Computed values

[PBE+U] tetragonal Gd2EuSe4 (I-42d): volume per atom = 25.4 Å3/atom
[DFT-PBE] monoclinic Ga3InN2As2 (Pm), [010] axis strained uniaxially by +0.5%: unit-cell parameter a = 6.164 angstrom, b = 3.726 angstrom, c-axis length = 6.448 angstrom, D_calc = 5.627 g/cc, average nearest-neighbor distance = 2.126 angstrom, shortest In–X distance (X in the first shell) = 2.295 angstrom
[DFT-PBEsol] NiAs-type CuSn, -4.5% strain along the [0001] axis, no transverse cell relaxation (remark: without LO-TO splitting): maximum zone-center phonon frequency (no LO-TO splitting) = 300 cm⁻¹
[DFT-PBEsol] hexagonal FeSe (P6_3/mmc), spin-restricted: volume per atom = 13.8 Å3/atom; vs lab value: FeSe (P63/mmc): volume 17.02 Å³/atom (diffraction)
[DFT (r2SCAN)] Ge2ZrNbO6 (Amm2): unit-cell parameter a = 8.198 angstrom, b = 5.780 angstrom, c-axis length = 5.816 angstrom, D_calc = 5.127 g/cc, average nearest-neighbor distance = 1.925 angstrom
[PET-OMAD-S (machine-learned potential)] orthorhombic Nb3Ag2S6Te (Amm2): volume per atom = 19.0 Å3/atom
[PBE+D3(BJ)] monoclinic Sb4S3Te3 (C2/m): volume per atom = 28.2 Å3/atom
[DFT-PBEsol] cubic RuWSi (F-43m) (remark: doubtful): average DOS within approximately ±0.2 eV of the Fermi level = 0.082 states/eV per atom
[DFT-PBEsol] antifluorite K2Se (Fm-3m): average electron effective mass = 0.31 mₑ
[DFT-PBEsol] rhombohedral AgLaO2 (R-3m), [0001] axis strained uniaxially by +1%: unit-cell parameter a = 3.783 angstrom, c-axis length = 18.37 angstrom, D_calc = 6.100 g/cc, average nearest-neighbor distance = 2.123 angstrom, shortest La–X distance (X in the first shell) = 2.418 angstrom, maximum first-shell bond length around lanthanum = 2.418 angstrom
[DFT-PBEsol] Bi2S3, sheet, +3% uniaxial strain along a shortest lattice vector: average electron effective mass = 0.14 mₑ
[DFT (LDA)] B2 FeRh (Pm-3m): average DOS within approximately ±0.2 eV of the Fermi level = 1.093 states/eV per atom, mean magnitude of the group velocity on the Fermi surface = 2.853 10⁵ m/s, spin polarisation of the electronic states near the Fermi level = -72.82 %, maximum spin magnetic moment on a single atom = 3.165 Bohr magnetons; vs lab value: ordered moment 3.17 μB (CsCl type, for Fe, ferromagnetic state above 320 K, near-equiatomic)